DFT results

When TiV₂Ir [F4̄3m] is calculated with SevenNet-0 (machine-learned potential) (remark: without LO-TO splitting), the highest zone-center phonon frequency is 184 cm-1.
When MgLi2SnTe4 [I-4] is calculated with rev-vdW-DF2, the hole mass (harmonic mean over directions) is 0.397 m_e.
We ran PET-OMat-S (machine-learned potential) on EuGe2-type BaSi₂ (under uniaxial strain of -1.2% in the [0001] direction) (remark: without LO-TO splitting) and found that its highest zone-center phonon frequency is 382 cm-1. Experimentally, BaSi2 (orthorhombic, Pnma) has a highest zone-centre phonon of 486 cm⁻¹ (film, Raman microscopy).
We ran r2SCAN+SOC on CaCu₂Zn₃ [P6/mmm] and found that its volume is 16 Å³/atom.
We ran HSE on Nb2O3 [C2/c] (remark: doubtful: it includes the strain energy of another functional's geometry) and found that its formation energy is -2.4 eV/atom.
We ran optB88-vdW on Y₂ScRh₃Ni₃In₃ [Imm2] (under biaxial strain of +0.5% in the (010) plane) and found that its theoretical band gap is 0.0 eV.
We ran GGA-PBEsol on Al2TaC3 [P-3m1] (+1% biaxial strain in the (10-10) plane) and found that its density of states within about 0.2 eV of the Fermi level is 0.298 states/eV per atom, its energy relative to the unstrained cell is 2.824 meV/atom and its mean in-plane stress, positive in tension is 4.372 GPa.
We ran GGA-PBEsol on PtAu₃Al₈ [Pm3̄m] (remark: doubtful) and found that its density of states within about 0.4 eV of the Fermi level is 0.389 states/eV per atom and its energy of mixing from AuAl2 and PtAl2 in the Fm-3m structure is 1.590 meV/atom.
When V₃Mn₂Pd [P4/mmm] is calculated with HISS, the density of states within about 0.4 eV of the Fermi level is 0.440 states/eV per atom.
We ran PET-MAD-S 1.6+D3(BJ) (machine-learned potential) on Cu2SiO3 [Cmc21] (-1.6% biaxial strain in the (100) plane) and found that its energy relative to the unstrained cell is 2.308 meV/atom and its mean in-plane stress, positive in tension is -1.599 GPa.
We ran MS2 on TiV₂Ru [F4̄3m] (at p = 9 GPa) and found that its volume is 13 Å³/atom.
When RbCs3KF5 [Cm] is calculated with r²SCAN, the static dielectric constant is 8.
We ran SevenNet-l3i5 (machine-learned potential) on ErScO2 [R-3m] and found that its volume is 17 Å³/atom.
When Ga₂Sc₃N₅ [C2/m] is calculated with r²SCAN, the formation energy is -1.3 eV/atom.
When HfTi₃P₄ [Pm3̄m] (at the lattice parameters of HfZr₃P₄) is calculated with r²SCAN, the theoretical band gap is 0.0 eV.
When RbNaAg₄Au₂S₄ [C2/m] is calculated with HSE12, the mean electron effective mass is 0.39 m_e.